- Ba₃HfTi₂O₉ in Amm2: HSE06 hybrid DFT calculated max. energy gap near E_F 4.057 eV, calculated HOMO-LUMO energy gap ΔE_HL 4.057 eV
- zinc-blende InAs in F-43m, Pt substituting for In, 1 in 16: HSE06 hybrid DFT (remark: doubtful: a hybrid seldom loses a moment, so this one has probably kept a false state from its start) calculated max. energy gap near E_F 0.255 eV, calculated HOMO-LUMO energy gap ΔE_HL 0.000 eV, total spin magnetic moment of the cell 0.000 μB, highest spin magnetic moment among all atomic sites 0.000 μB; vs measured: undoped InAs (F-43m): band gap = 0.36 eV
- ordered YSc₀.₇₅In₀.₂₅N₂ in R3m: HSE06 hybrid DFT calculated max. energy gap near E_F 1.270 eV, calculated HOMO-LUMO energy gap ΔE_HL 1.270 eV
- Cd2HgS3 in Cm, Se substituting for S (site 2 of 6), 1 in 18: sX-LDA calculated max. energy gap near E_F 1.185 eV, calculated HOMO-LUMO energy gap ΔE_HL 1.185 eV
- rhombohedral double perovskite Ba₂BiTaO₆: EV93 calculated max. energy gap near E_F 2.781 eV, calculated HOMO-LUMO energy gap ΔE_HL 2.781 eV; vs measured: Ba2BiTaO6 (R-3): band gap = 3.2 eV (film, 40 nm, optical absorption)
- ordered Cs₁.₅Rb₀.₅S in P4̄m2, neutral Vac_S, 24-atom cell: HSE06 hybrid DFT calculated max. energy gap near E_F 1.724 eV, calculated HOMO-LUMO energy gap ΔE_HL 0.972 eV
- SrMgC2O6 in R-3: GW (G0W0@PBEsol) calculated max. energy gap near E_F 8.215 eV, calculated HOMO-LUMO energy gap ΔE_HL 8.215 eV
- SrReF₆ in R3̄: HSE06 hybrid DFT calculated max. energy gap near E_F 4.087 eV, calculated HOMO-LUMO energy gap ΔE_HL 4.087 eV, highest spin magnetic moment among all atomic sites 2.690 μB
- ordered Ga₀.₂₅Al₀.₇₅P₀.₅As₀.₅ in R3m: MS2 calculated max. energy gap near E_F 1.770 eV, calculated HOMO-LUMO energy gap ΔE_HL 1.770 eV
- delafossite silver gallate in R3̄m, Bi_Ag, 1 in 13: HSE06 hybrid DFT calculated max. energy gap near E_F 0.945 eV, calculated HOMO-LUMO energy gap ΔE_HL 0.899 eV, total spin magnetic moment of the cell 2 μB; vs measured: undoped AgGaO2 (R-3m): optical gap = 2.38 eV (optical onset)
- zincblende beryllium monosulfide in F4̄3m, Br_S, 3.7% Br: HSE06 hybrid DFT calculated max. energy gap near E_F 4.028 eV, calculated HOMO-LUMO energy gap ΔE_HL 0.000 eV; vs measured: undoped BeS (F-43m): band gap = 5.5 eV
- In₇P₄AsSb₂ in Cm, N_P (site 2 of 4), 1 in 12: r2SCAN0 calculated max. energy gap near E_F 1.040 eV, calculated HOMO-LUMO energy gap ΔE_HL 1.040 eV
- BaPtAs₂O₈ in C2/m: SOGGA calculated max. energy gap near E_F 1.462 eV, calculated HOMO-LUMO energy gap ΔE_HL 1.462 eV
- CoPS in Pmn21: HSE06 hybrid DFT calculated max. energy gap near E_F 1.137 eV, calculated HOMO-LUMO energy gap ΔE_HL 1.137 eV; vs measured: CoPS (pyrite-type derivative, tetragonal): band gap = 0.4 eV (298 K)
- ThTa₂O₇ in C2/m, N_O (site 1 of 7), 1 in 28: DD-RSH-CAM calculated max. energy gap near E_F 3.789 eV, calculated HOMO-LUMO energy gap ΔE_HL 3.789 eV, total spin magnetic moment of the cell 1 μB, highest spin magnetic moment among all atomic sites 0.715 μB
- Ruddlesden–Popper Sr₄Ti₃O₁₀, Ga_Ti (site 2 of 2), 8.33% Ga: HSE06 hybrid DFT calculated max. energy gap near E_F 3.342 eV, calculated HOMO-LUMO energy gap ΔE_HL 0.000 eV; vs measured: Sr4Ti3O10 (I4/mmm): band gap = 3.39 eV (film, 49.3 nm, in the basal plane, ellipsometry and reflectivity)
- ScVP₂O₈ in C2/m, neutral Va_O (site 2 of 3), 36-atom cell: BLYP (remark: doubtful) calculated max. energy gap near E_F 0.706 eV
- ordered Ga₀.₇₅Al₀.₂₅P₀.₅As₀.₅ in Pm, Si_P (next to 4 Ga), 1 in 8: mTASK calculated max. energy gap near E_F 2.091 eV, calculated HOMO-LUMO energy gap ΔE_HL 0.000 eV
- hafnium(IV) sulfide, Nb_Hf in a sheet, 1 in 16: HSE06 hybrid DFT (remark: doubtful) calculated max. energy gap near E_F 0.820 eV, calculated HOMO-LUMO energy gap ΔE_HL 0.820 eV
- brownmillerite-type C2A, S_O (site 3 of 3), 1 in 20: evGW0@r2SCAN calculated max. energy gap near E_F 6.002 eV, calculated HOMO-LUMO energy gap ΔE_HL 6.002 eV
- La₄NS₃Cl₃ in P6₃mc: DD-PBE0 calculated max. energy gap near E_F 4.381 eV, calculated HOMO-LUMO energy gap ΔE_HL 4.381 eV
- A-type Y2O3 in P-3m1, Nb substituting for Y, 1 in 18: DD-RSH-CAM (remark: doubtful) calculated max. energy gap near E_F 3.797 eV; vs measured: undoped Y2O3 (Ia-3): band gap = 5.6 eV (approximate value)
- scheelite-type barium molybdate(VI), P_Mo, 1 in 4: r2SCAN meta-GGA calculated max. energy gap near E_F 3.650 eV, calculated HOMO-LUMO energy gap ΔE_HL 0.254 eV; vs measured: undoped BaMoO4 (scheelite, I41/a): optical gap = 4.47 eV (powder, ball-milled 30 min at 850 rpm, crystallite size 27 nm, UV-Vis absorption)
- Cd₆Se₅Te in Pmm2: r2SCAN meta-GGA calculated max. energy gap near E_F 0.783 eV, calculated HOMO-LUMO energy gap ΔE_HL 0.783 eV